Computed values

[SCAN] B2 MgAg, P = 16 GPa: V/N = 15.1 Å3/atom [experimental value: MgAg (Pm-3m) at ambient pressure: volume 18.16 Å³/atom (diffraction)]
[PBE+D3(BJ)] niobium disulfide (NbS2) (space group P-3m1, #164): frequency of the lowest Γ-point optical mode (negative values denote imaginary frequencies) = 233.5 1/cm